At the HSE06+D3 level, a 2D slab of Sb₂SSe₂ (space group R3m, No. 160) (1 layer) shows a mean electron mass of 0.13 m_e.
According to HSE06, post-perovskite MgGeO₃(110) (5.4 Å film) has a calculated band gap of 3.94 eV. Measurements on bulk MgGeO3 (Pbca) find an optical gap of 5.68 eV (polycrystal, 295 K, diffuse reflectance).
According to r2SCAN, substitutional Pb on the Sc site in rock-salt ScN (1 in 16) has a lattice constant a of 4.531 Å, a mean distance from the doped site to its 6 nearest neighbours of 2.326 Å and a change in volume per atom of 1.408 %.
At the PBEsol level, neutral Ga on the Co site in Fe-Co-Ga compound FeCo₂Ga (space group P4/mmm, No. 123) (32-atom cell) shows a density of states within about 0.4 eV of the Fermi level of 0.619 states/eV per atom, a spin polarisation near the Fermi level of -24.69 %, a net spin moment of the cell of 38.28 μB and a largest spin moment on one atom of 2.740 μB.
At the HSE06 level, the (010) face of Fe-Pd compound FePd₅ (space group Cmmm, No. 65) (22.9 Å film) (remark: doubtful: it includes the strain energy of another functional's geometry) shows a surface energy of 1.42 J/m2.
At the HSE06 level, a neutral Cd vacancy in Pb₂CdSnTe₄ (lead cadmium tin telluride) (space group P4mm, No. 99) (32-atom cell, from the pure elements) (remark: doubtful: it includes the strain energy of another functional's geometry) shows a defect formation energy of 1.58 eV.
According to r2SCAN, MoSi2-type Ti₂Pd(101) (space group I4/mmm, No. 139) (5.9 Å film) has a mean distance to the nearest neighbour of 2.678 Å, a distance between the film's outermost nuclei of 4.577 Å and a shortest distance between two atoms of 2.677 Å.
According to PBEsol, the (110) surface of Zr5Ru (space group P4/mmm) (4.6 Å film) has a calculated band gap of 0.00 eV.
At the r²SCAN+rVV10 level, substitutional Pb on the Ge site in Sc₂GeSe₄ (space group I4₁/amd, No. 141) (1 in 4) shows a substitution energy of -0.73 eV.
According to HSE06, a neutral Hf vacancy in Hf₃Zr₃IrSb₂ (hafnium zirconium iridium antimonide) (space group P31m, No. 157) (27-atom cell) has a density of states within about 0.4 eV of the Fermi level of 0.556 states/eV per atom.
At the PBEsol level, CsRbH2Br2Cl2 (space group C2) shows a mean electron mass of 0.38 m_e.
According to HSE06, Sc2FeSiGe (space group C2/m) has a volume of 16.3 Å³/atom.